DFT results

crystal  symmetry  case  measured  theory  remark  result
tetragonal Be1 Cd3 Te4  I-42m, #121  +1.12% shear, axes [100] and [001]  -  PBEsol  -  energy relative to the unstrained cell 0.297 meV/atom; shear stress 0.279 GPa
AuScTe2  I-42d  -  -  PBEsol  -  volume 32 Å³/atom
rhombohedral Pb3 Te4  R-3m, #166  -  -  r²SCAN+rVV10  -  volume 34 Å³/atom
tetragonal As1 La1 P1 Ru2  I4mm, #107  -  -  r2SCAN  -  computed band gap 0.0 eV
rhombohedral Ca2 Mg1 O6 Rh1  R-3, #148  (0001) in-plane biaxial strain of -1.2%  -  r2SCAN  not the ground state  lattice constant a 5.438 Å; lattice constant c 13.22 Å; density 4.463 g/cm³; mean distance to the nearest neighbour 2.001 Å; shortest distance from Ca to its first shell of neighbours 2.312 Å; longest distance from Ca to its first shell of neighbours 2.312 Å
orthorhombic Fe1 Ni1 Ta3  Cmme, #67  -  -  HSE06  -  density of states within about 0.4 eV of the Fermi level 0.600 states/eV per atom; spin polarisation near the Fermi level -12.23 %; largest spin moment on one atom 2.842 μB
monoclinic Al4 As1 P1 Sb2  Cm, #8  uniaxial [001] strain of +3%, laterally clamped  -  RS-DDH  -  computed band gap 1.4 eV
tetragonal Co1 F6 Sn1  I4/m, #87  antiferromagnetic order between adjacent (110) planes  Co1 F6 Sn1 (R-3): volume 13.65 Å³/atom (diffraction)  r2SCAN  doubtful: the cells may differ in a second way, such as a distortion that only some of them made, so their differences needn't come from the stated change  volume 15 Å³/atom
AuBe5-type UNi5  -  (111) in-plane biaxial strain of +4.5%  -  LDA+SOC  -  volume 13 Å³/atom
Sb4S3Se3  -  sheet  -  PBEsol  doubtful  ionization energy 5.5 eV
tetragonal Fe1 Ge3 Ir4 Sr2  P-4m2, #115  uniaxial strain ε = -1.5% along [110]  -  OFR2  -  net moment 0.3 μB/atom
orthorhombic Ge2 Nb1 Si4 W2  Fmm2, #42  -  -  HSE12+SOC  -  computed band gap 0.0 eV